{"formula": "AlAsIn₃Sb₃", "sg": "P3m1, #156", "xc": "DFT (r2SCAN)", "volume [Å³ per atom]": 32.0}
{"formula": "Ga₃In₂P₄Sb", "sg": "Cm, #8", "xc": "DFT (PBEsol)", "volume [Å³ per atom]": 23.6}
{"formula": "InS₃Sb", "sg": "Cmc2₁, #36", "case": "-2.4% uniaxial strain along [010]", "xc": "PET-OMat-S+D3(BJ) (machine-learned potential)", "volume [Å³ per atom]": 23.0}
{"formula": "SrAg3Si2", "sg": "P6/mmm", "xc": "DFT (PBEsol)", "volume [Å³ per atom]": 19.4}
{"formula": "In2Sb2TeS3Se2", "sg": "Pm", "xc": "SCAN+rVV10", "volume [Å³ per atom]": 28.2}
{"formula": "C₂SiZr", "sg": "R3m, #160", "xc": "DFT (r2SCAN)", "volume [Å³ per atom]": 13.3}
{"formula": "ordered InTe₀.₅S₀.₅", "sg": "Pmn2₁, #31", "xc": "PET-OMAD-S (machine-learned potential)", "volume [Å³ per atom]": 27.5}
{"formula": "OsPTa", "sg": "P6̄2m, #189", "xc": "DFT (PBEsol)", "volume [Å³ per atom]": 14.2}
{"formula": "lutetium orthotantalate", "sg": "P2/c, #13", "xc": "HSE03", "volume [Å³ per atom]": 12.4, "experimental value": "volume = 11.92 Å³/atom (diffraction)"}
{"formula": "S₂Se₂SnTi", "sg": "P3m1, #156", "xc": "DFT-LDA", "volume [Å³ per atom]": 21.4}
{"formula": "AgCoP", "sg": "P4/nmm, #129", "xc": "SOGGA", "volume [Å³ per atom]": 13.2}
{"formula": "Ni₃WZn₂", "sg": "P4/mmm, #123", "xc": "DFT (PBEsol)", "volume [Å³ per atom]": 12.0}